DFT results

PBEsol predicts that La2Pd2Cd (P4/mbm) (remark: doubtful) has a mean density of states in a window of roughly ±0.2 eV centred on E$_F$ of 0.703 states/eV per atom.
r²SCAN predicts that HgGa3 (P63/mmc) (remark: doubtful) has a mean density of states in a window of roughly ±0.2 eV centred on E$_F$ of 0.327 states/eV per atom.
r²SCAN predicts that PbVO$_4$ (I4$_1$/amd) (remark: doubtful: it includes the strain energy of another functional's geometry) has a heat of formation of -1.90 eV atom⁻¹.
As measured, BaS (Fm-3m) has a smallest direct gap of 3.94 eV (NaCl structure, 2 K, at X). PBE predicts that NaCl-type BaS has a computed minimum vertical band gap of 2.311 eV.
PBE predicts that CsCl-type KCl has a total energy with respect to the NaCl-type structure of 77.86 meV/atom.
PET-OMAD-S (machine-learned potential) gives Li$_2$ClF (P4/mmm) (under uniaxial strain of -1.5% in the [100] direction) a volume of 12.6 Å³/atom.
PET-OMat-S (machine-learned potential) gives Ni2AgSn (Fm-3m) a volume of 14.7 Å³/atom.
PBEsol predicts that ThTc$_2$Si$_2$ (I4/mmm) (ε$_{biax}$ = +1.6% in the (001) plane) has a lowest zone-centre optic mode frequency (negative when imaginary) of 90.03 cm^-1.
HSEsol predicts that ordered Sn$_{0.5}$Ge$_{2.5}$N$_4$ (Pm) (biaxially strained by -3.6% in the (001) plane, cell otherwise fixed) has a computed bandgap energy of 3.34 eV.
PBE predicts that Y$_8$NiIn$_3$ (P6$_3$mc) has a net magnetization of 0.00 Bohr magnetons per atom.
PBE gives HfVAlC (P$\bar{6}$m2) (P3m1 atomic arrangement with 0% mixed pairs) a mean density of states in a window of roughly ±0.4 eV centred on E$_F$ of 0.502 states/eV per atom and an energy relative to the P$\bar{3}$m1 ordering with 0% unlike pairs of 5.635 meV/atom.
PBE gives Y$_2$CrSn$_8$ (P4/mmm) a largest local magnetic moment (spin contribution) of 2.810 Bohr magnetons.
Experiment gives NbSiAs (P4/nmm) a = 3.491, c = 7.899 Å. PBEsol predicts that NbSiAs (P4/nmm) has a cell length a of 3.475 Å, a c lattice constant of 7.875 Å, a density of 6.843 g/cm³ and a ⟨d$_{NN}$⟩ of 2.595 Å.
PBE gives a nanosheet of ordered TlCl$_{0.5}$I$_{0.5}$ (both in-plane lattice constants changed by +6%) (remark: doubtful) an ionization potential of 5.57 eV.
SCAN predicts that LaYO3 (P3m1) (-0.75% uniaxial strain along [0001]) has a volume of 14.8 Å³/atom.
PBE predicts that Ti$_4$PtSi$_3$ (Pm) (under uniaxial strain of -1.5% in the [001] direction) has a mean density of states in a window of roughly ±0.2 eV centred on E$_F$ of 0.796 states/eV per atom, a strain energy E$_s$ of 1.336 meV/atom and an axial stress under uniaxial loading (tensile positive) of -1.627 GPa.
PW91 predicts that Hf$_3$Pt$_2$Si$_3$ (Cmcm) has a mean density of states in a window of roughly ±0.4 eV centred on E$_F$ of 0.405 states/eV per atom.
PBEsol gives a sheet of PdSeO3 a CBM effective mass of 1.90 m_e.
PBEsol predicts that L10 TiGa (P4/mmm) (+0.8% biaxial strain in the (001) plane) has a computed bandgap energy of 0.00 eV.
PBE predicts that ordered Sn$_{0.5}$Ge$_{0.25}$Si$_{0.25}$ (P3m1) has a heat of formation of 0.11 eV atom⁻¹.
LDA gives TiCoSi (P$\bar{6}$2m) a mean density of states in a window of roughly ±0.2 eV centred on E$_F$ of 0.724 states/eV per atom.
r²SCAN predicts that Mg$_2$PtGa (F$\bar{4}$3m) has a computed bandgap energy of 0.00 eV.
r²SCAN gives 1T-NbTe2 (P-3m1) (remark: doubtful: it includes the strain energy of another functional's geometry) a heat of formation of -0.47 eV atom⁻¹.
HSE06@PBE gives PbAl$_2$S$_4$ (Cccm) a computed bandgap energy of 3.47 eV.